Calculations on Mn2Fe3Co2Ni3 in P4/mmm with PET-OMat-S (machine-learned potential) yield a volume of 11.0 A^3/atom.
Calculations on MoCu3S4 in Ima2 with HSE06 (remark: doubtful: it includes the strain energy of another functional's geometry) yield a formation energy from the elements of -0.27 eV/atom.
With mBEEF, we obtain for zinc tungsten oxide in Pnc2 (remark: doubtful: it includes the strain energy of another functional's geometry) an E − E(P2/c ordering) of 58.72 meV/atom.
With PBEsol, we obtain for NiAg4Al5 in P3m1 a calculated band gap E_g of 0.00 eV.
With AM05, we obtain for Si3C2Ge in C222 a N(E) within ~0.4 eV of E_F of 0.114 states/eV per atom.
With PBEsol, we obtain for Pr2Fe2O3Se2 in I4/mmm (biaxially strained by -3% in the (001) plane) an out-of-plane strain normal to (001) of 3.010 %.
With HSE06, we obtain for Sr2La2ZnW2O12 in R-3m a calculated lowest direct bandgap of 4.383 eV.
With PBEsol, we obtain for Ga2Al2N3P in Cm (ε = +2% along [001], all other strain components zero) a N(E) within ~0.2 eV of E_F of 0.043 states/eV per atom, an elastic strain energy of 3.634 meV/atom and a uniaxial stress (+ tensile, − compressive) of 4.461 GPa.
Calculations on Ga4P2AsSb in P3m1 (biaxially strained by +3% in the (0001) plane) with r²SCAN yield a volume of 24.0 A^3/atom.
Calculations on Fe2Co2Pd4As3P in Fmm2 with r²SCAN yield a volume of 13.5 A^3/atom.
Calculations on ZrPd2Ga in P63/mmc with PBEsol yield a N(E) within ~0.2 eV of E_F of 0.599 states/eV per atom.
Calculations on Ni3Au2AgBi2 in Amm2 with OFR2 (remark: doubtful: it includes the strain energy of another functional's geometry) yield a formation energy from the elements of 0.23 eV/atom.
Calculations on Mg3ZnS3Te in Pm with PBEsol yield a calculated band gap E_g of 1.98 eV.
Calculations on PtCu in Cmmm with MEAM (force field) yield a volume of 13.6 A^3/atom.
Calculations on InAl3N2As2 in R3m with r²SCAN yield a formation energy from the elements of -0.52 eV/atom.
Calculations on Ga3BN3P in Cm (under 9 GPa) with r²SCAN yield a volume of 11.3 A^3/atom.
Calculations on Ge7Si in Cm (+1.5% [100] uniaxial strain) with PET-OMAD-S (machine-learned potential) yield a volume of 22.6 A^3/atom.
Calculations on PbCd2STe2 in Imm2 with r²SCAN yield a m_h* (harmonic average over directions) of 0.768 m₀.
With r²SCAN, we obtain for TiMoSi2C4 in P3m1 a volume of 11.7 A^3/atom.
Calculations on MgTe in P42/mnm with PBEsol yield a volume of 34.9 A^3/atom. Measurements on MgTe (P63mc) find a volume of 33.00 Å³/atom (diffraction).
Calculations on La2FeRhGe4 in Amm2 with TM (remark: doubtful: it includes the strain energy of another functional's geometry) yield a formation energy from the elements of -0.76 eV/atom.
Calculations on Mg2ZrPbO6 in R3 with TPSS (remark: doubtful) yield a m_h* (harmonic average over directions) of 2.134 m₀.
Calculations on copper indium ditelluride in Pmn21 with B1WC (remark: doubtful: it includes the strain energy of another functional's geometry) yield a relative total energy (I-42d phase taken as zero) of 54.14 meV/atom.
Calculations on AgBiOSe in P4/nmm with r²SCAN+rVV10 (remark: doubtful: it includes the strain energy of another functional's geometry) yield a formation energy from the elements of -0.76 eV/atom.